Simulation summary

rhombohedral TlCu₂InCl₆ (#148), at 2 GPa by DFT-PBEsol → frequency of the lowest Γ-point optical mode (negative values denote imaginary frequencies) 26.93 1/cm
trigonal CdBe₇S₅Se₃ (#156), +1% biaxial strain in the (0001) plane by DFT-PBEsol → frequency of the lowest Γ-point optical mode (negative values denote imaginary frequencies) 38.25 1/cm, average ε∞ 5.828, long-wavelength index of refraction (isotropic average) 2.414, ne − no 0.046
triclinic ZnCd₂Al₂Se₆ (#1) by DFT-PBEsol → frequency of the lowest Γ-point optical mode (negative values denote imaginary frequencies) 42.83 1/cm, average ε∞ 6.617, long-wavelength index of refraction (isotropic average) 2.572
rhombohedral ordered Sc₀.₂₅Al₀.₇₅N (#160), +0.75% biaxial strain in the (0001) plane by DFT-r2SCAN → frequency of the lowest Γ-point optical mode (negative values denote imaginary frequencies) 102.4 1/cm, average ε∞ 4.926, long-wavelength index of refraction (isotropic average) 2.220, ne − no -0.057
monoclinic SnNb₂O₆ (#15) by DFT-PBEsol → frequency of the lowest Γ-point optical mode (negative values denote imaginary frequencies) 62.43 1/cm, average ε∞ 6.983, long-wavelength index of refraction (isotropic average) 2.643
orthorhombic YAlO₃ (#74), -3% uniaxial strain along [100] by DFT-PBEsol → frequency of the lowest Γ-point optical mode (negative values denote imaginary frequencies) 105.8 1/cm, average ε∞ 4.267, long-wavelength index of refraction (isotropic average) 2.066; vs observed: unstrained YAlO3 (orthorhombic distorted perovskite (Pbnm), Pnma): electronic permittivity = 3.677 (single crystal, along a, 300 K, spectroscopic ellipsometry); unstrained YAlO3 (perovskite): refractive index = 1.94 (emission peak 347 nm)
hexagonal ordered GaSe₀.₇₅S₀.₂₅ (#186), +2.4% biaxial strain in the (0001) plane, other dimensions held by rVV10 → frequency of the lowest Γ-point optical mode (negative values denote imaginary frequencies) 11.21 1/cm
CrAgTe4 (P2/m) by DFT-PBEsol (remark: not the ground state) → frequency of the lowest Γ-point optical mode (negative values denote imaginary frequencies) 50.71 1/cm
Sn2PbSi (C2), on the lattice of Sn2GeSi by DFT-PBEsol → frequency of the lowest Γ-point optical mode (negative values denote imaginary frequencies) -43.20 1/cm
NbSn3S8 (P-3m1), at 1 GPa by HSE06+D3(BJ) → frequency of the lowest Γ-point optical mode (negative values denote imaginary frequencies) -66.94 1/cm
monoclinic PbSnZn₂Te₄ (#12) by DFT-r2SCAN → frequency of the lowest Γ-point optical mode (negative values denote imaginary frequencies) -48.31 1/cm
La2Y2PSbBi2 (P2/m) by DFT-PBEsol → frequency of the lowest Γ-point optical mode (negative values denote imaginary frequencies) 53.98 1/cm
InGa2Al2N5 (Imm2) by DFT-r2SCAN → frequency of the lowest Γ-point optical mode (negative values denote imaginary frequencies) 103.0 1/cm, average κL at room temperature 79.44 W m⁻¹ K⁻¹, orientation-averaged phonon thermal conductivity at room temperature for isotopically pure material 84.25 W m⁻¹ K⁻¹
triclinic Mg₂PbGePAs₃ (#1) by PET-OMAD-S (machine-learned potential) → frequency of the lowest Γ-point optical mode (negative values denote imaginary frequencies) 49.70 1/cm
cubic ordered Cd₀.₇₅Zn₀.₂₅O (#215), +1% biaxial strain in the (110) plane, other dimensions held by MACE-MPA-0+D3(BJ) (machine-learned potential) → frequency of the lowest Γ-point optical mode (negative values denote imaginary frequencies) 72.05 1/cm
tetragonal CaPdAl₆ (#123), -0.8% biaxial strain in the (001) plane by DFT-r2SCAN → frequency of the lowest Γ-point optical mode (negative values denote imaginary frequencies) 106.7 1/cm
cubic VNb (#227), on the lattice of TaNb by DFT-PBEsol → frequency of the lowest Γ-point optical mode (negative values denote imaginary frequencies) 127.2 1/cm
tetragonal Ag₂ZnSiS₄ (#82) by DFT-PBEsol → frequency of the lowest Γ-point optical mode (negative values denote imaginary frequencies) 32.30 1/cm, average ε∞ 6.936, long-wavelength index of refraction (isotropic average) 2.634, ne − no -0.070
cubic CaPdAg₄ (#216) by DFT-HSE06 → frequency of the lowest Γ-point optical mode (negative values denote imaginary frequencies) 35.22 1/cm
monoclinic PdTe₅ (#10), +1.8% shear strain between [100] and [010] by DFT-HSE06 → frequency of the lowest Γ-point optical mode (negative values denote imaginary frequencies) 43.03 1/cm
tetragonal ZrMoN (#129) by optB88-vdW → frequency of the lowest Γ-point optical mode (negative values denote imaginary frequencies) 127.8 1/cm
rhombohedral Sr₂TeI₂ (#166) by optB88-vdW → frequency of the lowest Γ-point optical mode (negative values denote imaginary frequencies) 44.88 1/cm
Rb2CdHgSb2 (P-6m2) by PET-MAD-S 1.6 (machine-learned potential) → frequency of the lowest Γ-point optical mode (negative values denote imaginary frequencies) 32.41 1/cm
tetragonal V₂Se (#129), on the lattice of Ta2Se by rVV10 → frequency of the lowest Γ-point optical mode (negative values denote imaginary frequencies) -47.57 1/cm